| crystal | space group | functional | V/N [Å^3/atom] | experiment |
|---|---|---|---|---|
| ordered MgSb0.5As1.5 | Cmc21, #36 | PBEsol | 27.4 | - |
| gallium(III) selenide | I41md, #109 | PBEsol | 27.7 | Ga2Se3 (Cc): volume = 24.56 Å³/atom (diffraction) |
| Sr2Ag4Te3S | Amm2 | BEEF-vdW | 27.8 | - |
| Au4In4TeSe7 | Pm | r2SCAN | 29.7 | - |